Computed values

SrRuTeO6 (P312), -0.75% biaxial strain in the (0001) plane; PBEsol+DMFT; calculated bandgap energy 0.40 eV
Mg4SiGe3P2As6 (P1), +1.5% uniaxial strain along [001]; HSE; calculated minimum direct band gap 1.844 eV
Ag7Sn (Fmmm); r²SCAN; θD from the mean sound velocity 209.2 K
TiNbC (P-3m1), P-3m1 order with 12% unlike pairs; GGA-PBEsol; average DOS within approximately ±0.4 eV of the Fermi level 0.747 states/eV per atom
TaWMo2S8 (Cm), -3.6% biaxial strain in the (100) plane, other dimensions held; r2SCAN+D3(BJ); calculated bandgap energy 0.00 eV
C16H8N2 (P-1), at 1 GPa; r2SCAN+D4; volume per atom 9.5 Å³ per atom [measured: C16H8N2 (P-1) at ambient pressure: volume 10.38 Å³/atom (103 K, diffraction)]
ZnInPSe (R3m); HSE; volume per atom 24.6 Å³ per atom
P8TeSe11 (P1); MACE-MPA-0+D3(BJ) (machine-learned potential); bulk modulus 20 GPa
LiMgCoPb (F-43m), on the lattice of LiMgPtPb; GGA-PBEsol; θD from the mean sound velocity 259.2 K
PbGeSeO6 (P312), -0.75% uniaxial strain along [0001]; HSE; volume per atom 12.7 Å³ per atom
Co2Au2GaSb (P-6m2); GGA-PBEsol; crystallographic density Dx 12.94 g/cm³; ⟨dNN⟩ 2.558 Å; a 4.265 Å; lattice constant c 5.731 Å; ⟨d⟩ from the Ga site to its 11 NNs 2.731 Å
CsAuC2 (P42/mmc); BLYP+D3(BJ) (remark: without LO-TO splitting); highest phonon wavenumber at q = 0 (without LO–TO splitting) 1986 cm-1 [measured: CsAuC2 (P4/mmm): highest zone-centre phonon 1993 cm⁻¹ (powder, Raman)]
SrBiSbB2O7 (R3); HSE; calculated bandgap energy 3.63 eV
Re3S4Te2 (P3m1); DFT-LDA; average DOS within approximately ±0.2 eV of the Fermi level 0.789 states/eV per atom
Tl5AuO2Se (P4/mmm), on the lattice of Cs5AuO2Se; GW (G0W0 from HSE06); calculated bandgap energy 0.42 eV
WTiCrC3 (P-6m2), P-6m2 order with 0% unlike pairs; GGA-PBEsol; volume per atom 9.6 Å³ per atom